G0W0 from HSE06 predicts that Ba5(BO3)3F (Pnma) (on the r2SCAN structure) has a calculated energy band gap of 7.1 eV. In experiments on it, the optical gap is 5.42 eV (orthorhombic, Sr5(BO3)3F type, single crystal, 80 K, optical absorption). LDA predicts that Ba₂ZnV₂O₈ (P2₁/c) has a formation energy of -2.9 eV per atom. vdW-DF-cx gives hcp cadmium (P6₃/mmc) a c33 of 54.4 GPa, a c44 of 17.4 GPa and a c66 of 38.3 GPa. In the lab, it shows a C33 of 51.3 GPa (hcp, single crystal), a C44 of 20.1 GPa (hcp, 293 K) and a C66 of 37.4 GPa (hcp, single crystal, 298 K). PBEsol gives CdSc2S4 (Fd-3m) a formation energy of -1.6 eV per atom. revPBE gives Cs₂CuCl₄ (cesium tetrachlorocuprate) (Pnma) a spin magnetic moment μS on the copper atom of 0.52 μ_B. PBEsol gives cubic perovskite potassium manganese fluoride (Pm-3m) a cell parameter a of 4.163 angstrom. As measured, KMnF3 (Pm-3m) has a = 4.184 Å (293 K, diffraction). r2SCAN+U gives α′-NaV₂O₅ a calculated direct gap Eg^dir of 0.91 eV. As measured, NaV2O5 (Pmmn) has an optical gap of 0.9 eV (single crystal, 300 K, ellipsometry). revTPSS gives TmNi2B2C (I4/mmm) a mean atomic volume of 10 Å3/atom. LC-ωPBE gives CdI2-type GeI2 (P-3m1) (on the r2SCAN+rVV10 structure) a calculated energy band gap of 6.9 eV. In experiments on it, the band gap is 2.59 eV (optical measurement). HSEsol predicts that cubic strontium titanate has a calculated energy band gap of 3.4 eV. Experiment gives it a band gap of 3.2 eV (bulk). B3LYP predicts that SbSeI (antimony selenoiodide) (Pnma) (remark: it relaxed far from the starting structure) has a cell parameter a of 10.140 angstrom, a unit-cell parameter b of 4.286 angstrom and a lattice constant c of 12.522 angstrom. In experiments on it, a = 8.708, b = 4.131, c = 10.422 Å (on the paper's own axes). revPBE gives alpha-NiS (P63/mmc) a calculated energy band gap of 0.0 eV. In experiments on NiS (P63/mmc), the band gap is 0.15 eV (hexagonal NiAs-type, low-temperature phase, single crystal, optical reflectivity). BLYP gives zircon-type yttrium orthovanadate a mean atomic volume of 14 Å3/atom. Measurements on YVO4 (I41/amd) find a volume of 13.28 Å³/atom (diffraction). r2SCAN+rVV10 predicts that zinc-blende AlAs (F-43m) has a total (electronic + ionic) dielectric constant of 10. Measurements on AlAs (F-43m) find a static permittivity of 10.06 (300 K). vdW-DF2 predicts that CsCl-type LuPd (Pm-3m) has a formation energy of -1.0 eV per atom. rev-vdW-DF2 predicts that TmAu3 (Pmmn) has a mean atomic volume of 19 Å3/atom. In experiments on it, the volume is 18.83 Å³/atom (diffraction).